First-principles data

compound; symmetry; case; experimental value; method; remark; result
CO₂; #96; -; CO2 (Pa-3): volume = 14.82 Å³/atom (150 K, diffraction); DFT (PBE); -; volume per atom 7.8 A^3/atom
MoSeTe; -; sheet; -; DFT (PBEsol); doubtful; electron affinity 4.82 eV